Simulation summary

| crystal | space group | system | theory | remark | result | experiment |
|---|---|---|---|---|---|---|
| wurtzite CdSe | - | neutral point defect F<sub>i</sub>, supercell of 36 atoms, under cadmium-rich conditions | GGA-PBEsol | - | E<sub>form</sub> -1.54 eV | - |
| copper oxide CuO | P4<sub>2</sub>/mmc | (101) face, 7.7 Å thick | GGA-PBE | - | E<sub>surf</sub> 0.59 J/m^2 | - |
| AsIn<sub>4</sub>P<sub>2</sub>Sb | Pmm2 | - | BLYP | - | mean atomic volume 31.5 Å³ per atom | - |
| ordered InSe<sub>0.75</sub>S<sub>0.25</sub> | P3m1 | neutral point defect V<sub>Se</sub> (site 1 of 3), pure-element reservoirs, 32-atom supercell | r2SCAN+D3(BJ) | - | E<sub>form</sub> 2.65 eV | - |
| In2AsSb | P3m1 | (11-20) surface, 6.8 Å film | revPBE+D3(BJ) | - | electron affinity (EA) 4.11 eV | - |
| cobalt gold silicide CoAuSi<sub>4</sub> | R-3m | (11-20) face, 7.8 Å thick | GGA-PBEsol | - | WF 4.84 eV | - |
| HfS<sub>5</sub>SeZr | Pm | - | SevenNet-l3i5+D3(BJ) (machine-learned potential) | without LO-TO splitting | top zone-centre optical mode 505 cm-1 | - |
| Ge<sub>3</sub>HfO<sub>8</sub> | C2/m | - | SevenNet-l3i5 (machine-learned potential) | - | heat of formation -2.04 eV/atom | - |
| titanium tantalum silicide TiTa<sub>2</sub>Si<sub>6</sub> | C222 | (001) face, 13.2 Å thick | WC | - | WF 4.05 eV | - |
| MoSTe | P3m1 | sheet, 2 layers | DFT-LDA | doubtful | electron affinity (EA) 6.01 eV | - |
| O<sub>2</sub>Si | I-4 | - | MACE-MPA-0 (machine-learned potential) | doubtful | mean atomic volume 16.6 Å³ per atom | O2Si (P3221): volume = 12.58 Å³/atom (298 K, diffraction) |
| HgSeTe<sub>2</sub>Zn<sub>2</sub> | I-4m2 | point defect Li<sub>Hg</sub>, on 1 of 5 sublattice sites | AM05 | doubtful: it includes the strain energy of another functional's geometry | substitution energy E<sub>sub</sub> -0.80 eV | - |
| Ge<sub>2</sub>NbO<sub>8</sub>Y | I-4 | neutral point defect V<sub>Ge</sub> (site 2 of 2), pure-element reservoirs, 24-atom supercell | GGA-PBEsol | - | E<sub>form</sub> 10.66 eV | - |
| ordered Si<sub>0.5</sub>Ge<sub>0.5</sub> | P-3m1 | point defect Ga<sub>Si</sub> (next to 4 Si), biaxial ε<sub>∥</sub> = -1.2% on (0001), 6.25% Ga | GGA-PBEsol | - | lattice parameter a 3.869 Å; lattice parameter c 13.04 Å; volumetric strain based on volume per atom 0.495 % | - |
| ordered NbAs<sub>0.5</sub>P<sub>0.5</sub> | Pc | - | GGA-PBEsol | doubtful: it includes the strain energy of another functional's geometry | heat of formation -0.89 eV/atom | - |
| (100)-oriented epsilon-NTi<sub>2</sub> surface | P4<sub>2</sub>/mnm | 5.0 Å thick | PET-OMat-S (machine-learned potential) | - | E<sub>surf</sub> 2.32 J/m^2 | - |